Formula	Space group	System	Method	Remark	Calculated band gap [eV]	expt.
InSbSeTe2	R-3m, #166	atomically thin sheet, 1 monolayer	HSE06+D3	-	1.01	-
(010)-oriented Ga2PAs surface	P21/m, #11	5.9 Å thin film	r2SCAN+SOC	-	0.26	bulk Ga2PAs (alloy, F-43m): band gap = 2.0 eV (300 K)
CoVS3	P21/m	(100) surface, 17.5 Å film	PBEsol	-	0.00	-
Al2AuAgSc2	P3, #143	-	HSE06	-	0.00	-
Sn4Rh5Ir3	Pm, #6	-	HSE06	-	0.00	-
In2AlMnBa	P4/mmm, #123	-	optB88-vdW	-	0.00	-
Sc4Se3Te3	C2/m, #12	-	HSE03	-	0.83	-
Zr4PtGa	I422	-	rev-vdW-DF2	-	0.00	-
TiMo4S8Se2	Cm	sheet, 1 layer	HSE03	doubtful: the gap is so narrow that the bands may be crossed or inverted	0.13	-
AuAg4In	P3m1	(11-20) surface, 5.9 Å film	HSE06	-	0.00	-
HgCd4SeTe4	Cm, #8	-	BEEF-vdW	doubtful: the gap is so narrow that the bands may be crossed or inverted	0.12	-
(100)-oriented NiHfGe2 surface	P4/nmm, #129	7.6 Å thin film	PBEsol	-	0.00	-